Simulation summary

C6Si2Ta3Ti [P3m1, no. 156] by HSEsol -> theoretical E_gap 0.00 eV
Ag2BiIn4SbTe4 [C222, no. 21] by DFT-LDA -> theoretical E_gap 0.00 eV
C2SeSn4Te [P-6m2, no. 187], at 3 GPa by DFT (PBEsol) -> theoretical E_gap 0.00 eV
InAl11O17 [P63/mmc] by HSE06 hybrid DFT -> theoretical E_gap 4.77 eV
CdMg2S4Zn [Cm, no. 8], at 6 GPa by HSE06 hybrid DFT -> theoretical E_gap 3.53 eV
Hf3O8Ti [Cmmm, no. 65] by DD-r2SCANH -> theoretical E_gap 3.58 eV
monoclinic Cu2SiS3 [Cc] by HSE06 hybrid DFT -> theoretical E_gap 2.52 eV; vs measured: band gap = 2.56 eV (powder)
C10H7F2N3O [P-1, no. 2] by HSE03 -> theoretical E_gap 4.14 eV
O8Se3Te [C2, no. 5] by DFT (PBEsol) -> theoretical E_gap 2.67 eV
Cd2O6WZn [P21/c, no. 14], [001]–[010] shear strain: +4.5% by HSE06 hybrid DFT -> theoretical E_gap 3.94 eV
Ga8HfMn3 [P3m1, no. 156], at 1.5 GPa by PBEsol+DMFT -> theoretical E_gap 0.00 eV
PbSeS [P4/mbm] by HISS+SOC -> theoretical E_gap 0.25 eV